First-principles data

Q: What does optB88-vdW give for ErBiW2O9 [Pnma] (remark: 4f levels left out)?
A: The computed minimum direct energy gap is 3.03 eV.

When NbBr5 (phase not stated) is measured, the band gap is 2.0 eV.
Q: What does PBE0 give for niobium pentabromide (NbBr5) [P-1] (structure relaxed with r2SCAN+rVV10)?
A: The computed VBM–CBM gap is 3.12 eV.

Q: What does B3LYP give for potassium triborate (KB3O5) [P21/c]?
A: The a-axis lattice constant is 9.521 angstrom, the unit-cell edge length b is 6.703 angstrom, the lattice parameter c is 21.307 angstrom and the lattice parameter β is 94.04 °.

Task: estimate the r2SCAN+D3 result for K4Nb2S11 [Pca21].
Answer: E_form -1.09 eV atom⁻¹

Task: estimate the DFT (LDA) result for manganese phosphorus triselenide (MnPSe3) [R-3].
Answer: volume per atom 19.3 Å³ per atom

Task: estimate the PBE0 result for CePt [Cmcm].
Answer: Ce spin moment 1.04 μB

Task: estimate the evGW0 result for potassium nonahydridorhenate (K2ReH9) [P-62m] (single point on the r2SCAN geometry).
Answer: computed VBM–CBM gap 8.25 eV

Q: What does r2SCAN+D3 give for delafossite cuprous ferrite (remark: the highest of several in any direction; with HSE06's ε∞)?
A: The ν_LO(Γ) is 714 cm^-1.

Task: estimate the B3LYP result for Ni2NbAl [Fm-3m].
Answer: volume per atom 13.5 Å³ per atom

As measured, Ag3CuS2 (I41/amd) has a band gap of 1.05 eV (room-temperature tetragonal, powder, 300 K, diffuse reflectance).
Task: estimate the G₀W₀@r2SCAN result for jalpaite (Ag3CuS2) (single point on the r2SCAN geometry).
Answer: computed VBM–CBM gap 0.96 eV

When Bi4Ge3O12 (I-43d) is measured, the refractive index is 2.15 (298 K).
Q: What does DFT-r2SCAN give for Bi4Ge3O12 [I-43d] (on the r2SCAN+rVV10 structure) (remark: of the electrons alone, at long wavelengths)?
A: The optical index n is 2.06 and the optical birefringence is 0.000.

Measurements on H3PO4 (P21/c) find a formation enthalpy of -1279 kJ/mol, or -1.657 eV/atom (monoclinic).
Task: estimate the revPBE+D3 result for phosphoric acid (H3PO4) [P21/c].
Answer: E_form -1.45 eV atom⁻¹

Measurements on RbF (Fm-3m) find a longitudinal speed of sound of 3.42 km/s (rock salt, polycrystal), a transverse speed of sound of 1.82 km/s (rock salt, polycrystal) and a Debye temperature of 221 K (rocksalt, calorimetric, low-temperature limit).
Q: What does vdW-DF2 give for rocksalt rubidium fluoride [Fm-3m]?
A: The longitudinal wave velocity v_l is 3.64 km s⁻¹, the shear sound velocity is 2.02 km s⁻¹ and the Debye temperature is 229 K.

When MnB2 (P6/mmm) is measured, the volume is 7.92 Å³/atom (diffraction).
Q: What does r2SCAN+rVV10 give for AlB2-type manganese diboride [P6/mmm]?
A: The volume per atom is 7.8 Å³ per atom.

Experimentally, KY(TeO3)2 (Pnma) has a = 13.563, b = 5.991, c = 8.56 Å (298 K, diffraction, on the paper's own axes).
Task: estimate the SCAN result for KY(TeO3)2 [Pnma].
Answer: a-axis lattice constant 13.529 angstrom, unit-cell edge length b 6.006 angstrom and lattice parameter c 8.545 angstrom

Task: estimate the PBE+D3 result for chalcopyrite AgFeSe2 [I-42d].
Answer: E_form -0.15 eV atom⁻¹